Simulation summary

crystal & space group & case & method & remark & result & measured \\
\hline
AlGa5P6 & Cm & - & PBE0@PBE & - & computed smallest direct gap 3.252 eV & - \\
Fe3NiB2 & Fmm2 & +3.38% shear strain between [001] and [100] & DFT-PBEsol & - & magnetic moment 1.0 μB/atom & - \\
La2O3 & P6/mmm & (0001) biaxial strain, ε = +1% & DFT-PBEsol & - & computed smallest direct gap 1.934 eV & La2O3 (C-form, Ia-3): optical gap 5.6 eV (film, onset of strong absorption, UV absorption edge) \\
Al4As3BSb2 & R3m & - & PET-OMat-S (machine-learned potential) & - & lowest optical phonon at the zone centre (negative if imaginary) 37.61 cm⁻¹ & - \\
GaB3N2P2 & Cm & - & rev-vdW-DF2 & - & computed smallest direct gap 0.489 eV & - \\
Mo3S4Te4W & P3m1 & - & rVV10 & - & volume 22 Å³/atom & - \\
SSe3Sn2 & - & ultrathin sheet & DFT-PBEsol & - & computed band gap 0.7 eV & - \\
anatase (O2Ti) & - & initial space group C2/c & MACE-MPA-0 (machine-learned potential) & - & formation energy -3.2 eV/atom & formation enthalpy -939.7 kJ/mol (anatase, 298 K) \\
ScPb2NbO6 & Amm2 & -4.5% biaxial strain in the (100) plane & DFT (r2SCAN) & doubtful & hole mass (harmonic mean over directions) 0.720 m_e & - \\
1T-Se2Sn & P-3m1 & ε_[1-100] = +1%, uniaxial & HSE06@PBE & - & computed smallest direct gap 1.351 eV & unstrained Se2Sn (CdI2 type, P-3m1): smallest direct gap 1.62 eV (single crystal, 300 K, forbidden direct transitions, optical absorption edge) \\
SSeZr & P-3m1 & - & optB88-vdW & - & shear modulus (Hill average) 23.04 GPa; Young's modulus (Hill average) 56.89 GPa; elastic constant C11 123.7 GPa; elastic constant C12 25.63 GPa; elastic constant C13 9.55 GPa & - \\
VCrH & Cm & +3% biaxial strain in the (001) plane & WC & - & density of states within about 0.2 eV of the Fermi level 0.625 states/eV per atom; mean Fermi velocity 2.929 10⁵ m/s & - \\
IrPt2NiSi4 & Pm & -1.5% biaxial strain in the (100) plane & DFT (LDA) & - & volume 13 Å³/atom & - \\
ZrTaVSi6 & P2 & - & DFT (r2SCAN) & - & lattice constant a 4.749 Å; lattice constant b 6.580 Å; lattice constant c 4.796 Å; density 6.246 g/cm³; mean distance to the nearest neighbour 2.540 Å; β of the conventional cell 119.3 ° & - \\
β-Na3PS4 & - & ε_[111] = +3%, uniaxial & optB88-vdW & - & computed band gap 2.0 eV & unstrained Na3PS4 (P-421c): band gap 4.05 eV (powder, UV-vis diffuse reflectance) \\
B2 TiRh & Pm-3m & - & DFT-PBEsol & doubtful: the cell is unstable against strain in DFT & elastic constant C11 160.6 GPa; elastic constant C12 230.1 GPa; elastic constant C44 66.29 GPa & - \\